At the PBEsol level, NiPd<sub>3</sub> (space group #129) shows a volume of 13.6 Å³/atom. At the PBEsol level, GeCO4 (space group I-4) shows a volume of 11.0 Å³/atom. According to PET-MAD-S 1.6+D3(BJ) (machine-learned potential), cadmium selenide (CdSe) (space group #166) has a volume of 30.1 Å³/atom. Experiment gives CdSe (P63mc) a volume of 28.05 Å³/atom (diffraction). At the r2SCAN level, Hf<sub>2</sub>TiSiC<sub>4</sub> (space group #156) (P3m1 order with 10% unlike pairs) shows a volume of 13.8 Å³/atom. At the N12 level, La<sub>2</sub>PtAs<sub>2</sub> (space group #194) (+1.5% biaxial strain in the (0001) plane) shows a volume of 24.8 Å³/atom. According to LDA, carbon diselenide (CSe<sub>2</sub>) (space group #205) has a volume of 14.9 Å³/atom. According to MS2, MgCu<sub>2</sub>TiS<sub>4</sub> (space group #82) has a volume of 19.7 Å³/atom. At the HSE06 level, Mo<sub>3</sub>Au<sub>5</sub> (space group #25) shows a volume of 16.8 Å³/atom. At the CHGNet 0.3.0 (machine-learned potential) level, calcium ferrite-type CaAl<sub>2</sub>O<sub>4</sub> (at 12 GPa) shows a volume of 9.1 Å³/atom. Measurements on CaAl2O4 (P21/c) at ambient pressure find a volume of 12.73 Å³/atom (diffraction). According to vdW-DF2, TiPdNi<sub>4</sub> (space group #216) (-1.2% uniaxial strain along [001]) has a volume of 13.2 Å³/atom. At the MACE-MPA-0 (machine-learned potential) level, LaCr<sub>2</sub>Si<sub>2</sub> (space group #139) (remark: not the ground state; doubtful: it relaxed to a cell whose proportions differ from the given one's by over 8%) shows a volume of 18.0 Å³/atom. At the r2SCAN level, Ag<sub>9</sub>Cu (space group #83) (-3% biaxial strain in the (100) plane) shows a volume of 16.4 Å³/atom. At the PBEsol level, Ge<sub>2</sub>SiN<sub>4</sub> (space group #122) (-1% uniaxial strain along [001]) shows a volume of 10.7 Å³/atom. According to PBE0, Cs2GeBr4 (space group I4/mmm) has a volume of 39.7 Å³/atom. At the PET-OMat-S (machine-learned potential) level, PbHg<sub>4</sub>SeTe<sub>4</sub> (space group #44) shows a volume of 37.8 Å³/atom. At the HSE06+D3 level, TeSe (space group #1) (+1% uniaxial strain along [100]) shows a volume of 31.7 Å³/atom. At the rev-vdW-DF2 level, AlGeS3 (space group P-31m) shows a volume of 20.3 Å³/atom. According to SevenNet-0 (machine-learned potential), BiVCl6 (space group R-3) (+2% uniaxial strain along [0001]) has a volume of 27.1 Å³/atom. At the r2SCAN level, silver antimony telluride (AgSbTe<sub>2</sub>) (space group #65) shows a volume of 27.9 Å³/atom. When AgSbTe2 (P4/mmm) is measured, the volume is 27.91 Å³/atom (293 K, diffraction). At the PBEsol level, B4 magnesium selenide (-2.25% uniaxial strain along [1-100]) shows a volume of 26.0 Å³/atom. According to MACE-MPA-0 (machine-learned potential), FeNi<sub>2</sub>Al<sub>4</sub> (space group #139) has a volume of 13.3 Å³/atom. At the MACE-MPA-0 (machine-learned potential) level, Pb<sub>3</sub>Sn<sub>2</sub>Se<sub>5</sub> (space group #139) (+0.5% biaxial strain in the (001) plane) shows a volume of 29.5 Å³/atom. According to SevenNet-l3i5 (machine-learned potential), Mn2IrCo2PdGa2 (space group P-4m2) has a volume of 13.3 Å³/atom. According to r2SCAN, Hg<sub>2</sub>Zn<sub>4</sub>S<sub>2</sub>Te<sub>3</sub>Se (space group #8) has a volume of 26.6 Å³/atom.